Calculated properties

| crystal | symmetry | expt. | functional | mean atomic volume [Å^3/atom] |
|---|---|---|---|---|
| Li2BeCrO4 | C2221 | - | PBE+U | 10.1 |
| rutile molybdenum dioxide | P4₂/mnm, No. 136 | volume = 11.02 Å³/atom (diffraction) | MACE-MPA-0 (machine-learned potential) | 12.2 |